Calculated properties

[r²SCAN+D3(BJ)] hexagonal WVS4 (space group P-6m2): lattice parameter a = 3.169 Å, unit-cell parameter c = 12.19 Å
[PBE+D3(BJ)] alpha-quartz SiO2 (space group P3221), (0001) surface, 7.3 Å film: computed energy gap = 3.66 eV; vs observed: bulk SiO2 (quartz, P3121): band gap 9.0 eV (approximate)
[PBEsol] monoclinic Co2NiSi6 (space group C2/m): density of states N(E) averaged over approximately EF ± 0.4 eV = 0.234 states/eV per atom
[LDA] rhombohedral ordered Cd0.5Hg0.5Se0.5Te0.5 (space group R3m), aluminum incorporated on the cadmium sublattice (AlCd), site fraction 1/7: substitutional energy = 0.22 eV
[MACE-MPA-0 (machine-learned potential)] trigonal Ni2In3 (space group P-3m1): atomic volume = 18.3 A^3/atom; vs observed: volume 17.65 Å³/atom (diffraction)
[PBE] Al2GaAs3 (space group Cmc21): B0 = 65 GPa
[rev-vdW-DF2] ScInNb2S4Se4 (space group Cm): E_form = -1.01 eV/atom
[LDA] cubic silicon nitride (remark: doubtful: it includes the strain energy of another functional's geometry): E_form = -1.60 eV/atom; vs observed: formation enthalpy -1.149 eV/atom (powder, oxide melt drop solution calorimetry)
[PBEsol] rhombohedral ordered Ge0.375Si0.625 (space group R3m), arsenic incorporated on the silicon sublattice (AsSi) (site 5 of 5), dopant: As, 20%: lattice parameter a = 3.986 Å, unit-cell parameter c = 37.59 Å, average distance from the impurity site to the 4 nearest atoms = 2.435 Å, per-atom volume change ΔV/V0 = 2.876 %
[MACE-MPA-0 (machine-learned potential)] InGaAl3As5 (space group R3m), (11-20) surface, 4.1 Å film: γ_surf = 0.52 J/m²
[HSE06@PBE] monoclinic Cd2ZnCl6 (space group C2/m), two-dimensional (2D) nanosheet, 2-layer stack: ionization energy = 8.86 eV
[PBEsol] Zr3Ag (space group P4/mmm), under -1% of biaxial strain in the (001) plane: lattice parameter a = 4.301 Å, unit-cell parameter c = 4.403 Å; vs observed: unstrained Zr3Ag (P4/mmm): a = 4.566, c = 3.986 Å (diffraction)
[PBE] Cs2PbSnI5Cl (space group Pmmm): electron band mass = 0.15 m_e
[r2SCAN] chalcopyrite CuInS2 (space group I-42d), (110) surface, 9.9 Å film: ionization energy = 5.22 eV; vs observed: CuInS2 (I-42d): ionisation energy 5.05 eV
[MACE-MPA-0 (machine-learned potential)] trigonal Hf2ZrCN2(10-10) slab (space group P-3m1), thickness t = 5.6 Å: γ_surf = 2.70 J/m²
[PET-OMAD-S+D3(BJ) (machine-learned potential)] orthorhombic B4Al4P6SbAs (space group Imm2): GH = 53.17 GPa, aggregate Young's modulus Y (VRH) = 136.7 GPa, maximum phonon frequency at Γ (simulation cell) = 664.7 cm⁻¹, ΔH_mix relative to B2Al2P3As (Amm2) and B2Al2P3Sb (Amm2) = 1.771 meV per atom, isotropic Poisson ratio (VRH) = 0.285, HV (empirical estimate) = 8.028 GPa
[r2SCAN] Sn2PbSiGe4 (space group Pm), Bi substituting for Sn (next to 4 Ge), 25% Bi: density of states N(E) averaged over approximately EF ± 0.4 eV = 0.256 states/eV per atom
[r2SCAN] zincblende germanium carbide, gallium incorporated on the germanium sublattice (GaGe), site fraction 1/16: lattice parameter a = 4.575 Å, per-atom volume change ΔV/V0 = 0.287 %
[rev-vdW-DF2] ZrNbMo4S12 (space group Cm): density of states N(E) averaged over approximately EF ± 0.4 eV = 0.422 states/eV per atom
[HSE06@PBE] rhombohedral ordered Mg0.5Cd0.5Se (space group R3m): computed minimum direct band gap = 2.136 eV
[MACE-MPA-0+D3(BJ) (machine-learned potential)] orthorhombic LiC (space group Immm): atomic volume = 11.3 A^3/atom; vs observed: volume 11.99 Å³/atom (diffraction)
[PBE] tetragonal NbNO(110) slab (space group I4_1md), thickness t = 7.0 Å: γ_surf = 1.32 J/m²
[PBE] tetragonal ordered Cd0.2Zn0.8S(100) slab (space group I-4m2), thickness t = 3.9 Å: CBM depth below vacuum = 3.53 eV
[PET-OMat-S+D3(BJ) (machine-learned potential)] γ-GaSe (space group R3m), sheet, 2 layers: cleavage energy Ecl = 0.30 J/m²
[PBEsol] o-hafnia(100) slab (space group Pca2_1), thickness t = 5.2 Å: ionization energy = 7.44 eV
[r²SCAN+SOC] hexagonal Hg3Li (space group P6_3/mmc), neutral mercury-site vacancy (VHg), in the lithium-rich limit, using a cell of 24 atoms (remark: doubtful: it includes the strain energy of another functional's geometry): defect formation energy = 0.31 eV
[PBE] β-yttrium pyrosilicate(110) slab (space group C2/m), thickness t = 16.3 Å: CBM depth below vacuum = 2.04 eV
[LDA (VWN)] 3R-tungsten disulfide: computed energy gap = 0.82 eV; vs observed: optical gap 2.07 eV (3R)
[MACE-MPA-0 (machine-learned potential)] cubic PdZnAl(110) slab (space group F-43m), thickness t = 8.3 Å: γ_surf = 0.87 J/m²
[PBE] rhombohedral ordered Mg0.8Zn0.2O (space group R-3m), neutral zinc-site vacancy (VZn), supercell of 40 atoms: average outward displacement of the defect's nearest neighbors = 0.081 Å, maximum displacement of a host atom from its unrelaxed position = 0.095 Å
[optB88-vdW] SiGe (space group C2/m), neutral Ge-on-Si antisite (site 3 of 3), 36-atom cell, Ge-rich (remark: doubtful: it includes the strain energy of another functional's geometry): defect formation energy = 0.15 eV
[r2SCAN] Sc2S2Se (space group I-4m2) (remark: doubtful: the cell is unstable against strain in DFT): B0 = 70 GPa